Simulation summary

According to DFT-PBE, rhombohedral TiZn2GeO6 (space group #146) has a density of 5.483 g/cm³, a mean distance to the nearest neighbour of 1.922 Å, a lattice constant a of 5.097 Å, a lattice constant c of 14.03 Å and a mean distance from the Zn site to its 6 nearest neighbours of 2.169 Å.
At the DFT-PBE level, cubic perovskite ZrSrO3 shows a density of 5.178 g/cm³, a mean distance to the nearest neighbour of 2.260 Å, a lattice constant a of 4.175 Å and a mean distance from the Zr site to its 6 nearest neighbours of 2.087 Å. In the lab, it shows a density of 5.48 g/cm³ (cubic, theoretical (X-ray) density) and a = 4.154 Å (cubic perovskite).
According to rev-vdW-DF2, FeC2N2O2 (space group C2/m) has a density of 2.735 g/cm³, a mean distance to the nearest neighbour of 1.308 Å, a lattice constant a of 10.04 Å, a lattice constant b of 3.239 Å, a lattice constant c of 5.645 Å and a β of the conventional cell of 112.3 °.
At the DFT-PBEsol level, rhombohedral Ga2PAs (space group #160) shows a density of 4.770 g/cm³, a mean distance to the nearest neighbour of 2.385 Å, a lattice constant a of 3.923 Å, a lattice constant c of 38.44 Å and a mean distance from the Ga site to its 4 nearest neighbours of 2.403 Å.
According to DFT-PBE, AuAgSn2In2 (space group P-6m2) has a density of 8.865 g/cm³, a mean distance to the nearest neighbour of 3.031 Å, a lattice constant a of 5.056 Å, a lattice constant c of 6.530 Å and a mean distance from the Sn site to its 14 nearest neighbours of 3.333 Å.
According to DFT (LDA), orthorhombic VWHf2O8 (space group #65) has a density of 8.764 g/cm³, a mean distance to the nearest neighbour of 1.967 Å, a lattice constant a of 6.619 Å, a lattice constant b of 6.702 Å, a lattice constant c of 6.148 Å and a mean distance from the V site to its 6 nearest neighbours of 2.026 Å.
At the rev-vdW-DF2 level, trigonal GeBi4Te7 (space group #164) shows a density of 7.477 g/cm³, a mean distance to the nearest neighbour of 3.082 Å, a lattice constant a of 4.389 Å, a lattice constant c of 23.99 Å and a mean distance from the Bi site to its 6 nearest neighbours of 3.175 Å. Experimentally, it has a density of 7.61 g/cm³ (hexagonal) and a = 4.36, c = 23.92 Å (powder XRD).
According to DFT-PBE, monoclinic GaSc2N3 (space group #12) has a density of 5.072 g/cm³, a mean distance to the nearest neighbour of 2.208 Å, a lattice constant a of 5.469 Å, a lattice constant b of 9.459 Å, a lattice constant c of 5.425 Å and a β of the conventional cell of 109.8 °.
At the DFT-r2SCAN level, BiAlPAs (space group R3m) shows a density of 5.196 g/cm³, a mean distance to the nearest neighbour of 2.545 Å, a lattice constant a of 3.996 Å, a lattice constant c of 47.41 Å and a mean distance from the Bi site to its 4 nearest neighbours of 2.863 Å.
At the DFT-PBEsol level, orthorhombic Hf2SrPbO6 (space group #25) shows a density of 8.806 g/cm³, a mean distance to the nearest neighbour of 2.152 Å, a lattice constant a of 4.110 Å, a lattice constant b of 8.243 Å, a lattice constant c of 4.163 Å and a shortest distance from Pb to another atom of 2.502 Å.
According to DFT-PBEsol, RbMnPBr (space group Cc) (remark: not the ground state) has a density of 3.761 g/cm³, a mean distance to the nearest neighbour of 2.536 Å, a lattice constant a of 7.404 Å, a lattice constant b of 11.98 Å, a lattice constant c of 5.352 Å and a β of the conventional cell of 110.9 °.
At the DFT-PBEsol level, tetragonal TaErO4 (space group #119) shows a density of 7.891 g/cm³, a mean distance to the nearest neighbour of 2.009 Å, a lattice constant a of 3.987 Å, a lattice constant c of 10.91 Å and a mean distance from the Ta site to its 6 nearest neighbours of 1.997 Å.
According to DFT-PBE, tetragonal LiNaO (space group #139) has a density of 1.629 g/cm³, a mean distance to the nearest neighbour of 1.980 Å, a lattice constant a of 9.042 Å, a lattice constant c of 4.583 Å and a shortest distance from Li to another atom of 1.791 Å.
At the DFT-PBEsol level, trigonal Zn2Be2SeSTe2 (space group #156) shows a density of 4.952 g/cm³, a mean distance to the nearest neighbour of 2.361 Å, a lattice constant a of 3.912 Å, a lattice constant c of 13.03 Å and a mean distance from the Be site to its 4 nearest neighbours of 2.357 Å.
According to DFT-PBE, orthorhombic Al2Ga2PN3 (space group #25) has a density of 4.193 g/cm³, a mean distance to the nearest neighbour of 1.990 Å, a lattice constant a of 3.329 Å, a lattice constant b of 6.823 Å and a lattice constant c of 4.645 Å.
According to rev-vdW-DF2, tetragonal SnCdO2 (space group #129) has a density of 5.423 g/cm³, a mean distance to the nearest neighbour of 2.255 Å, a lattice constant a of 4.140 Å, a lattice constant c of 9.400 Å and a mean distance from the Cd site to its 4 nearest neighbours of 2.201 Å.